Computed values

1. tetragonal P2 Pu1 S6 in P4_2/m: DFT-HSE06 calculated smallest valence-to-conduction band separation at the same k-point 1.38 eV
2. Cs2PtF6 in P-3m1: DFT-HSE06 calculated smallest valence-to-conduction band separation at the same k-point 4.97 eV, calculated electronic band gap Eg with SOC included 4.71 eV, calculated direct band gap with SOC 4.73 eV
3. tetragonal F6 Os1 Rb2 in I4/mmm: DFT-HSE06 calculated smallest valence-to-conduction band separation at the same k-point 2.34 eV
4. monoclinic Li2SeO4·H2O in P2_1: DFT-HSE06 calculated smallest valence-to-conduction band separation at the same k-point 6.44 eV, calculated electronic band gap Eg with SOC included 6.44 eV
5. monoclinic Cl6 Cs1 Cu1 La1 in C2: DFT-HSE06 calculated smallest valence-to-conduction band separation at the same k-point 3.10 eV
6. CeOBr2 in P21/m: DFT-HSE06 calculated smallest valence-to-conduction band separation at the same k-point 2.24 eV, calculated electronic band gap Eg with SOC included 1.98 eV, calculated direct band gap with SOC 1.98 eV
7. KCu2H3P2O8F2 in C2/m: DFT-HSE06 calculated smallest valence-to-conduction band separation at the same k-point 4.29 eV
8. orthorhombic Cu2 S2 Si1 Te2 Zn1 in Fmm2: DFT-HSE06 calculated smallest valence-to-conduction band separation at the same k-point 0.96 eV, calculated electronic band gap Eg with SOC included 0.95 eV, calculated direct band gap with SOC 0.95 eV
9. CoRe2O8·4H2O in P-1: DFT-HSE06 calculated smallest valence-to-conduction band separation at the same k-point 3.94 eV, calculated electronic band gap Eg with SOC included 3.91 eV
10. monoclinic C12H6N4 in C2/c: DFT-HSE06 calculated smallest valence-to-conduction band separation at the same k-point 5.04 eV, calculated electronic band gap Eg with SOC included 5.04 eV
11. triclinic C26H6F10N2 in P-1: DFT-HSE06 calculated smallest valence-to-conduction band separation at the same k-point 3.53 eV, calculated electronic band gap Eg with SOC included 3.48 eV
12. tetragonal Cu2 Rb2 S4 Ti1 in P4_2/mcm: DFT-HSE06 calculated smallest valence-to-conduction band separation at the same k-point 3.00 eV, calculated electronic band gap Eg with SOC included 2.63 eV; vs measured: band gap = 2.19 eV (optical absorption)
13. triclinic C16H10CdCl2N10S2 in P-1: DFT-HSE06 calculated smallest valence-to-conduction band separation at the same k-point 3.83 eV, calculated electronic band gap Eg with SOC included 3.73 eV
14. triclinic F2 Fe1 Li1 O8 P2 V1 in P1: DFT-HSE06 calculated smallest valence-to-conduction band separation at the same k-point 3.12 eV
15. orthorhombic Ba1 Cu1 S1 Sc1 Te2 in Cmcm: DFT-HSE06 calculated smallest valence-to-conduction band separation at the same k-point 1.50 eV, calculated electronic band gap Eg with SOC included 0.86 eV, calculated direct band gap with SOC 1.39 eV
16. ZnGaON in P1: DFT-HSE06 calculated smallest valence-to-conduction band separation at the same k-point 0.48 eV, calculated electronic band gap Eg with SOC included 0.48 eV, calculated direct band gap with SOC 0.48 eV
17. half-Heusler DyNiBi: DFT-r2SCAN (remark: 4f levels left out) calculated smallest valence-to-conduction band separation at the same k-point 0.87 eV, calculated electronic band gap Eg with SOC included 0.26 eV, calculated direct band gap with SOC 0.84 eV
18. monoclinic Ag2 Hg1 Se2 Sn1 Te2 in C2: DFT-HSE06 calculated smallest valence-to-conduction band separation at the same k-point 0.45 eV, calculated electronic band gap Eg with SOC included 0.28 eV, calculated direct band gap with SOC 0.28 eV
19. monoclinic Pm1 S6 Sb2 Tl3 in C2/m: r2SCAN+rVV10 (remark: 4f levels left out) calculated smallest valence-to-conduction band separation at the same k-point 1.14 eV, calculated electronic band gap Eg with SOC included 0.92 eV, calculated direct band gap with SOC 1.02 eV
20. LaYV2O8 in I-4m2: DFT-HSE06 calculated smallest valence-to-conduction band separation at the same k-point 4.54 eV, calculated electronic band gap Eg with SOC included 4.54 eV
21. rhombohedral As1 At1 Ba2 in R-3m: DFT-HSE06 calculated smallest valence-to-conduction band separation at the same k-point 1.87 eV, calculated electronic band gap Eg with SOC included 1.78 eV, calculated direct band gap with SOC 1.79 eV
22. orthorhombic K1 Lu1 Mo2 O8 in Pbcn: DFT-r2SCAN calculated smallest valence-to-conduction band separation at the same k-point 3.89 eV
23. hexagonal Al1 Fe1 S7 Tb3 in P6_3: DFT-HSE06 (remark: 4f levels left out) calculated smallest valence-to-conduction band separation at the same k-point 2.79 eV
24. tetragonal Hf1 Li1 N1 O1 in P4/mmm: DFT-r2SCAN calculated smallest valence-to-conduction band separation at the same k-point 0.21 eV, calculated electronic band gap Eg with SOC included 0.13 eV